Computed values

| Formula | Symmetry | Functional | Remark | Result | measured |
|---|---|---|---|---|---|
| rhodium dioxide | Fm-3m | DFT-PBE | - | ΔH_f -0.6 eV per atom | RhO2 (P42/mnm): formation enthalpy = -244.9 kJ/mol, or -0.8462 eV/atom (powder, 298.15 K, solid-state EMF cell) |
| Ge5SiN8 | R-3m | PBEsol+D3 | - | calculated E_g^dir 2.127 eV | - |
| potassium oxide | Fm-3m | DFT (LDA) | - | calculated E_g^dir 2.695 eV | - |
| SnSiO4 | P2 | DFT (LDA) | doubtful | harmonic mean of the directional hole effective masses 5.252 m₀ | - |